Calculated properties

Q: What does r2SCAN meta-GGA give for a (0001) slab of hexagonal manganese iron germanide (Mn3Fe2Ge3) [P6_3/mcm, hexagonal]?
A: The COOH adsorption energy (r2SCAN) is -1.13 eV, the HCOO adsorption energy (r2SCAN) is -2.32 eV and the E_ads(COOH) − E_ads(HCOO) (r2SCAN) is 1.192 eV.

Q: What does r2SCAN meta-GGA give for interstitial Cl in CaGdO2 [R-3m] (remark: with one O atom pushed out of its site)?
A: The partial atomic volume of a single added Cl atom is 30.1 Å^3.

Q: What does DD-r²SCANH with spin-orbit coupling give for Ga2Te3 [Cc]?
A: The energy by which the lowest direct gap exceeds the band gap with the DD-r2SCANH functional is 0.17 eV.

Task: estimate the r2SCAN meta-GGA result for rhombohedral Fe-Ni-Ga compound Fe2Ni2Ga [R-3m, rhombohedral].
Answer: highest magnetic moment on any atom 2.86 μB, volume magnetization μ_0M 1.34 T, Fermi-level spin polarization magnitude 62 % and energetic preference for ferromagnetism over the lowest-lying alternative ordering 50 meV per magnetic atom

Q: What does r²SCAN+rVV10 give for the (201) infinite-layer CuCaO2 surface?
A: The γ_surf is 1.48 J/m2.

Q: What does r2SCAN meta-GGA give for C1b PtMnSb?
A: The formation energy is -0.61 eV atom⁻¹.

Q: What does r²SCAN+U give for the (100) triclinic BiFe7P8O32 surface [P1, triclinic]?
A: The γ_surf is 0.57 J/m2.

Task: estimate the r2SCAN meta-GGA result for a (310) slab of tetragonal hafnium zirconium nitride (Hf4ZrN4) [I4/m, tetragonal].
Answer: work function 2.80 eV

Task: estimate the r²SCAN+rVV10 result for the (110) surface of Ta2Pd3S8 [Pbam].
Answer: EA (semi-local DFT) 4.77 eV and ionisation potential from a semi-local functional 5.70 eV

Task: estimate the r²SCAN+rVV10 result for inverse spinel dizinc stannate [Imma, orthorhombic].
Answer: bulk elastic modulus 168 GPa
Measurements on Zn2SnO4 (inverse cubic spinel, Fd-3m) find a bulk modulus of 150 GPa (300 K, high-pressure synchrotron powder XRD).

Task: estimate the r2SCAN meta-GGA result for cubic tantalum silicide (TaSi) [Fm-3m, cubic].
Answer: net magnetization 0.00 Bohr magnetons per atom

Task: estimate the an optimally tuned hybrid (PBE-based) result for tetragonal magnesium gallium telluride (MgGa2Te4) [I-4, tetragonal].
Answer: SR exact-exchange weight from optimal tuning 32.7 % and spread of the WF selected for tuning 3.08 Å²